Calculated properties

Within r2SCAN+U+rVV10, the (001) surface of GdV2O4 [Fddd] (remark: may be polar) is found to have a γ<sub>surf</sub> of 1.79 J/m².

Sn<sub>4</sub>GeTe<sub>4</sub>Se [R3m] was studied in r2SCAN+rVV10, where its V/N equals 30.0 Å3/atom.

Within r²SCAN, Zr12Zn12O [F-43m] (no spin) is found to have a V/N of 17.4 Å3/atom.

the nickel rhodium arsenide NiRhAs [P4/nmm] was studied in r²SCAN, where its V/N equals 13.1 Å3/atom. Measurements on it find a volume of 12.93 Å³/atom (diffraction).

Within r²SCAN, the nickel gallium oxide Ni<sub>2</sub>GaO<sub>4</sub> [Fd-3m] is found to have a maximum local magnetic moment of 1.33 μB, a saturation magnetisation μ_0M_s of 0.51 T, an absolute value of the spin polarization at E<sub>F</sub> of 100 % and a magnetic energy difference ΔE = E<sub>other</sub> − E<sub>FM</sub> (lowest-energy other order) of 18 meV per magnetic atom.

Within r²SCAN, the (001) surface of keutschite (AgCu<sub>2</sub>AsS<sub>4</sub>) (remark: may be polar) is found to have a γ<sub>surf</sub> of 0.57 J/m².

Y3AlN2 [P63/mmc] was studied in r2SCAN+rVV10, where its crystal density equals 4.87 g cm⁻³, its E<sub>compound</sub> − E<sub>competing</sub> phases equals 124 meV per atom, its E<sub>coh</sub> per atom equals 5.80 eV/atom and its D(E<sub>F</sub>) equals 0.34 per eV per atom.

Within r²SCAN, the Ca-Ti-Rh compound CaTi<sub>4</sub>Rh<sub>5</sub> [P4/mmm] is found to have a crystal density of 7.81 g cm⁻³, an E<sub>compound</sub> − E<sub>competing</sub> phases of 9 meV per atom, an E<sub>coh</sub> per atom of 5.56 eV/atom and a D(E<sub>F</sub>) of 0.73 per eV per atom.

Within r²SCAN, the sodium niobium oxide NaNb<sub>3</sub>O<sub>8</sub> [Pmmn] is found to have an incompressibility of 68 GPa.

The (100) surface of spinel CdRh<sub>2</sub>O<sub>4</sub> was studied in r²SCAN (remark: may be polar), where its γ<sub>surf</sub> equals 1.72 J/m².

Si<sub>3</sub>As<sub>4</sub> [I-42m] was studied in r2SCAN+rVV10, where its incompressibility equals 64 GPa.

Within r2SCAN+rVV10, the rhodium indium antimonide RhIn<sub>31</sub>Sb<sub>32</sub> [P-43m] is found to have a ΔH<sub>f</sub> of -0.18 eV/atom.

Within HSE, the barium erbium copper sulfide BaErCuS<sub>3</sub> [Cmcm] (remark: 4f moments left out) is found to have a net magnetization of 0.00 μB per atom.

Hf<sub>2</sub>InC MAX phase was studied in r²SCAN, where its degree of elongation of the equilibrium particle shape equals 1.02, its flatness of the Wulff construction equals 1, its surface area fraction of the dominant form on the equilibrium crystal shape equals 44 %, its average surface energy γ<sub>avg</sub> of the Wulff particle equals 1.97 J/m², its formation energy of a 5 nm nanoparticle equals -0.541 eV/atom and its sphericity of the Wulff shape equals 0.93.

Within r2SCAN+rVV10, the gold bismuth antimonide AuBiSb [C2] is found to have a crystal density of 10.33 g cm⁻³, an E<sub>compound</sub> − E<sub>competing</sub> phases of 53 meV per atom, an E<sub>coh</sub> per atom of 3.03 eV/atom and a D(E<sub>F</sub>) of 0.32 per eV per atom.

Within DD-r2SCANH with spin-orbit coupling, ordered MgTe<sub>0.25</sub>Se<sub>0.75</sub> [P-43m] is found to have a smallest vertical gap relative to the band gap E<sub>g</sub>, both from DD-r2SCANH of 0.00 eV.